First-principles data

Calculations on trigonal CoGeNS$_2$ [P$\bar{3}$] with r2SCAN+rVV10 yield a formation enthalpy of -0.2 eV atom⁻¹. With PET-OMat, harmonic, on a structure that the potential relaxed and DFT didn't, we obtain for monoclinic BaCoInO$_4$ (barium cobalt indium oxide) [P2$_1$] a lowest Γ-point optical phonon frequency from a machine-learned potential (negative if imaginary) of 15 1/cm, a MLIP highest zone-center phonon frequency without the non-analytical correction of 635 1/cm, a lowest vibrational wavenumber among modes that double the unit cell (machine-learned force field, negative when imaginary) of 25 1/cm, a frequency of the most unstable phonon mode with a machine-learned interatomic potential (negative, or 0 if all modes are stable) of 0 1/cm, a MLIP maximum phonon frequency of 635 1/cm and an average vibrational frequency calculated with a machine-learned force field of 260 1/cm. With HSE06, we obtain for monoclinic Pd$_2$TiO$_4$ (palladium titanium oxide) [P2/m] an atomic volume of 11 Å^3/atom. With r2SCAN0, we obtain for α-quartz SiO$_2$ an atomic volume of 12 Å^3/atom. As measured, it has a volume of 12.55 Å³/atom (diffraction). With r2SCAN+rVV10, we obtain for a (10$\bar{1}$7)-oriented surface of rhombohedral CaMgTe$_2$ (calcium magnesium telluride) [R$\bar{3}$m] a surface energy of 0.5 J m-2. Calculations on trigonal MnRu$_2$O$_6$ (manganese ruthenium oxide) [P$\bar{3}$1m] with r2SCAN+U yield a total magnetic moment per atom of 0.1 μB per atom. With r2SCAN+rVV10, we obtain for trigonal NbNi$_3$Se$_5$ (niobium nickel selenide) [P3m1] an atomic volume of 18 Å^3/atom. Calculations on SrInAlO4 [Pnma] with r²SCAN yield an atomic volume of 12 Å^3/atom. Calculations on orthorhombic Cs$_2$NbCrAs$_4$ (cesium niobium chromium arsenide) [Fddd] (no spin) with r²SCAN yield a calculated band gap E$_g$ of 0.0 eV. Calculations on tetragonal Ti$_4$Mn$_4$N (titanium manganese nitride) [P4/mmm] with r²SCAN yield an atomic volume of 14 Å^3/atom. With HSE06, we obtain for tetragonal TiRuO$_4$ (titanium ruthenium oxide) [I4$_1$md] an average altermagnetic spin splitting (HSE06) of 0.190 eV. Calculations on rhombohedral NbSiSe$_3$ [R$\bar{3}$] with r2SCAN+rVV10 yield a density of 5.15 g/cm^3, an energy relative to competing phases of 131 meV per atom and a cohesive energy of 4.59 eV atom⁻¹.